cubic magnesium copper oxide (MgCu$_3$O$_4$) (P$\bar{4}$3m, #215), at 4 gigapascals; LDA (remark: doubtful); atomic volume 10.7 Å3/atom
tetragonal yttrium manganese iron silicide (Y$_4$MnFe$_3$Si$_4$) (P$\bar{4}$m2, #115); PBE; atomic volume 18.0 Å3/atom
PbSi4C5 (R3m); SevenNet-l3i5 (machine-learned potential); atomic volume 11.9 Å3/atom
orthorhombic hafnium tungsten boride (HfWB$_2$) (Amm2, #38); MACE-MPA-0 (machine-learned potential); atomic volume 11.4 Å3/atom
cubic Ni-Mn-In compound Ni$_2$MnIn (Fm$\bar{3}$m, #225), (001) biaxial strain, ε = -0.8%; PET-OMat-S (machine-learned potential); atomic volume 13.8 Å3/atom; vs experiment: unstrained Ni2MnIn (Fm-3m): volume = 14.01 Å³/atom (diffraction)
rhombohedral Al-Ag compound AlAg (R$\bar{3}$m, #166); PBEsol; atomic volume 16.5 Å3/atom
D022 TaAl$_3$, at 4 gigapascals; vdW-DF-C09; atomic volume 15.3 Å3/atom; vs experiment: TaAl3 (I4/mmm) at ambient pressure: volume = 15.75 Å³/atom (293 K, diffraction)
rock-salt CdO; LDA; atomic volume 12.6 Å3/atom; vs experiment: volume = 12.95 Å³/atom (diffraction)
monoclinic tantalum oxide (Ta$_2$O$_5$) (C2/m, #12), +1.6% strain applied along the [010] axis; PBEsol; atomic volume 17.6 Å3/atom; vs experiment: unstrained Ta2O5 (Pmmm): volume = 12.73 Å³/atom (diffraction)
CuMgSe2 (R3m), +1% uniaxial strain along [0001]; PBEsol; atomic volume 22.9 Å3/atom
orthorhombic Pd-Ag compound PdAg$_7$ (Pmm2, #25); MACE-MPA-0 (machine-learned potential); atomic volume 17.6 Å3/atom
hexagonal Mo-Ru compound MoRu$_3$ (P6$_3$/mmc, #194), (0001) biaxial strain, ε = +3%; PBEsol; atomic volume 14.3 Å3/atom